Computed values

DFT (PBEsol) run on ordered Ge0.125Si0.875 (space group Amm2, orthorhombic), at 3 GPa finished: lattice constant a = 3.824 Å, lattice constant b = 7.645 Å, lattice constant c = 10.80 Å, density = 2.832 g/cm³, mean distance to the nearest neighbour = 2.333 Å, shortest distance from Si to its first shell of neighbours = 2.324 Å
DFT (PBE) run on Nb2WMoO8 (space group C2/m), +1.6% biaxial strain in the (100) plane finished: lattice constant a = 9.745 Å, lattice constant b = 5.738 Å, lattice constant c = 5.052 Å, density = 6.979 g/cm³, mean distance to the nearest neighbour = 2.014 Å, shortest distance from Mo to its first shell of neighbours = 2.014 Å
DFT (PBE) run on MnCu4Zn (space group P63mc, hexagonal) finished: lattice constant a = 4.849 Å, lattice constant c = 7.806 Å
DFT (PBEsol) run on CaFeSi2O6 (space group C2/c), no spin finished: lattice constant a = 9.674 Å, lattice constant b = 8.717 Å, lattice constant c = 5.195 Å, density = 3.928 g/cm³, mean distance to the nearest neighbour = 1.726 Å [measured: CaFeSi2O6 (C2/c): a = 9.851, b = 9.021, c = 5.252 Å (powder XRD, on the paper's own axes); CaFeSi2O6 (hedenbergite (monoclinic pyroxene), C2/c): density 3.55 g/cm³]
DFT (PBEsol) run on In2AlP2Sb (space group Imm2), -1% biaxial strain in the (001) plane finished: lattice constant a = 4.145 Å, lattice constant b = 4.185 Å, lattice constant c = 18.04 Å, density = 4.674 g/cm³, mean distance to the nearest neighbour = 2.516 Å, shortest distance from Al to its first shell of neighbours = 2.423 Å
r2SCAN meta-GGA run on NbMo3C2N2 (space group P3m1) finished: lattice constant a = 2.903 Å, lattice constant c = 11.43 Å, density = 8.612 g/cm³, mean distance to the nearest neighbour = 2.169 Å, shortest distance from Mo to its first shell of neighbours = 2.140 Å, longest distance from Mo to its first shell of neighbours = 2.259 Å
PBE+D3(BJ) run on SnPtS4 (space group P2/m, monoclinic), -2% biaxial strain in the (100) plane finished: lattice constant a = 5.456 Å, lattice constant b = 3.556 Å, lattice constant c = 6.126 Å, density = 6.177 g/cm³, mean distance to the nearest neighbour = 2.414 Å, shortest distance from Sn to its first shell of neighbours = 2.526 Å
PBE+U run on CrFe3O6 (space group R3, rhombohedral) finished: lattice constant a = 5.096 Å, lattice constant c = 13.86 Å